Computed values

Calculations on HgCo$_{3}$O$_{6}$ (C2/m, no. 12) with a Pourbaix diagram (r2SCAN+U, with tabulated energies of ions and oxides) yield a largest share of its atoms other than O and H that dissolve or leave as gas at pH 14 from 0.6 to 1.5 V of 75 %, a volume of the solids with oxygen that it turns into where it is least stable at pH 14 from 0.6 to 1.5 V, over its own of 0.0 and a largest driving force to decompose in water at pH 14 from 0.6 to 1.5 V of 0.27 eV per atom.
Calculations on CuCo2O4 (I41/amd) with a Pourbaix diagram (r2SCAN+U, with tabulated energies of ions and oxides) yield a largest share of its atoms other than O and H that dissolve or leave as gas at pH 14 from 0.6 to 1.5 V of 33 %, a volume of the solids with oxygen that it turns into where it is least stable at pH 14 from 0.6 to 1.5 V, over its own of 0.6 and a largest driving force to decompose in water at pH 14 from 0.6 to 1.5 V of 0.08 eV per atom.